DFT results

GaS (R-3m, No. 166), +2.25% shear strain between [1-100] and [0001] by DFT (LDA) => calculated min. direct gap 1.425 eV; vs measured: GaS (3-layer polytype, R-3m): band gap = 2.55 eV (film, room-temperature photoluminescence)
In2Ga3N5 (I-4m2, No. 119), at 2 GPa by hybrid DFT (HSE06) => calculated band-gap energy 1.6 eV; vs measured: In2Ga3N5 (alloy, P63mc): band gap = 2.05 eV (film, optical transmission)
Al2PSb (R3m, No. 160), -3% biaxial strain in the (10-10) plane by DFT (r2SCAN) (remark: without LO-TO splitting) => highest phonon wavenumber at q = 0 (without LO–TO splitting) 448 cm^-1
Heusler MnNi2Sb (Fm-3m) by MS2 => D(E) averaged from about 0.2 eV below to about 0.2 eV above EF 0.522 states/eV per atom, ⟨vF⟩ 4.885 10⁵ m/s, spin polarisation near the Fermi level -10.73 %, largest atomic spin magnetic moment 3.627 μ_B
rocksalt MgSe by r2SCAN+D4 => mean atomic volume 20 Å³ per atom
post-perovskite MgGeO3 (Cmcm, No. 63), +1% biaxial strain in the (100) plane by vdW-DF2 => calculated min. direct gap 2.665 eV; vs measured: unstrained MgGeO3 (Pbca): optical gap = 5.68 eV (polycrystal, 295 K, diffuse reflectance)
Cu2In (R3m, No. 160) by hybrid DFT (HSE06) => enthalpy of formation 0.2 eV atom⁻¹; vs measured: Cu2In (η, P63/mmc): formation enthalpy = -24 kJ/mol
Cs3TaO2S2 (Imm2), on the lattice of Cs3VO2S2 by hybrid DFT (HSE06) => calculated band-gap energy 4.2 eV
TiIrPt (P63/mmc) by OFR2 => D(E) averaged from about 0.2 eV below to about 0.2 eV above EF 0.609 states/eV per atom
Nb6RuIr (Pm-3) by DFT (LDA) => calculated band-gap energy 0.0 eV
TiPt3 (I4/mmm, No. 139) by DFT (r2SCAN) => mean atomic volume 15 Å³ per atom; vs measured: TiPt3 (P-3m1): volume = 14.61 Å³/atom (diffraction)
AgGa3 (P4/mmm, No. 123) by DFT (PBEsol) => mean atomic volume 17 Å³ per atom